{"formula": "Nb5As4", "sg": "No. 87", "xc": "r2SCAN meta-GGA", "volume [Å³/atom]": 18.9}
{"formula": "SrPbMnS4", "sg": "No. 43", "xc": "r2SCAN+U", "volume [Å³/atom]": 26.2}
{"formula": "MnGa2Al6", "sg": "P-62m", "xc": "r2SCAN meta-GGA", "volume [Å³/atom]": 15.6}
{"formula": "CaAl2Si2-type BaCd2As2", "sg": "No. 164", "xc": "r2SCAN+rVV10", "volume [Å³/atom]": 27.2}
{"formula": "Ca2SbH", "sg": "Cmcm", "xc": "r2SCAN meta-GGA", "volume [Å³/atom]": 24.1}
{"formula": "RbNa(OH)2", "sg": "I4/mcm", "xc": "r2SCAN+rVV10", "volume [Å³/atom]": 12.7}
{"formula": "ordered Sr1.25Ca0.75Si", "sg": "No. 6", "xc": "r2SCAN+rVV10", "volume [Å³/atom]": 30.7}
{"formula": "GaV3O9", "sg": "No. 15", "xc": "r2SCAN meta-GGA", "volume [Å³/atom]": 15.0}
{"formula": "CaNi2Al", "sg": "No. 194", "xc": "r2SCAN+rVV10", "volume [Å³/atom]": 17.7}
{"formula": "Ba3SiI2", "sg": "Fddd", "xc": "r2SCAN+rVV10", "volume [Å³/atom]": 43.4, "experimental value": "volume = 43.50 Å³/atom (diffraction)"}
{"formula": "ZrSiO4", "sg": "No. 141", "xc": "r2SCAN meta-GGA", "volume [Å³/atom]": 10.9, "experimental value": "volume = 10.90 Å³/atom (diffraction)"}
{"formula": "CdAsP", "sg": "C2", "xc": "r2SCAN+rVV10", "volume [Å³/atom]": 23.4}
{"formula": "HfVO4", "sg": "No. 13", "xc": "HSE06 hybrid DFT", "volume [Å³/atom]": 10.2}
{"formula": "Mg2RuGa3", "sg": "No. 194", "xc": "r2SCAN meta-GGA", "volume [Å³/atom]": 16.5}
{"formula": "Sc3Se2S2", "sg": "C2/m", "xc": "r2SCAN meta-GGA", "volume [Å³/atom]": 21.3}
{"formula": "AlGeS", "sg": "No. 166", "xc": "r2SCAN meta-GGA", "volume [Å³/atom]": 22.8}
{"formula": "LaBi3Ni4O12", "sg": "No. 1", "xc": "r2SCAN+U", "volume [Å³/atom]": 11.8}
{"formula": "β-HBO2", "xc": "r2SCAN+rVV10", "volume [Å³/atom]": 8.4, "experimental value": "volume = 8.87 Å³/atom (diffraction)"}
{"formula": "ordered Hg0.5Cd0.5Te0.25S0.75", "sg": "No. 5", "xc": "r2SCAN+rVV10", "volume [Å³/atom]": 27.4}
{"formula": "VWC", "sg": "P3m1", "xc": "r2SCAN meta-GGA", "volume [Å³/atom]": 11.6}
{"formula": "Fe6Ge5", "sg": "No. 12", "xc": "r2SCAN meta-GGA", "volume [Å³/atom]": 13.2}
{"formula": "Ba2LaCu2TaO8", "sg": "No. 123", "xc": "HSE06 hybrid DFT", "volume [Å³/atom]": 13.6, "experimental value": "volume = 13.55 Å³/atom (diffraction)"}
{"formula": "Co3Ga2Ge2", "sg": "No. 71", "xc": "r2SCAN meta-GGA", "volume [Å³/atom]": 13.0}
{"formula": "NaMn3S6", "sg": "No. 164", "xc": "r2SCAN+rVV10", "volume [Å³/atom]": 17.9}
{"formula": "Ca3V10O25", "sg": "No. 1", "xc": "r2SCAN+U", "volume [Å³/atom]": 12.6}
{"formula": "LiAuS", "sg": "No. 70", "xc": "r2SCAN meta-GGA", "volume [Å³/atom]": 19.1, "experimental value": "volume = 18.69 Å³/atom (153 K, diffraction)"}
{"formula": "Hf2Zr2O", "sg": "P4/mmm", "xc": "r2SCAN meta-GGA", "volume [Å³/atom]": 18.5}
{"formula": "HfMnSb2", "sg": "P-3m1", "xc": "r2SCAN meta-GGA", "volume [Å³/atom]": 23.4}
{"formula": "LaIr2Ge2", "sg": "P4/nmm", "xc": "r2SCAN meta-GGA", "volume [Å³/atom]": 18.7}
{"formula": "As2Te5", "sg": "Fdd2", "xc": "r2SCAN+rVV10", "volume [Å³/atom]": 36.3}
{"formula": "CaY6Si2S14", "sg": "No. 143", "xc": "r2SCAN meta-GGA", "volume [Å³/atom]": 21.2}
{"formula": "CoPd4", "sg": "I4/mmm", "xc": "r2SCAN meta-GGA", "volume [Å³/atom]": 14.2}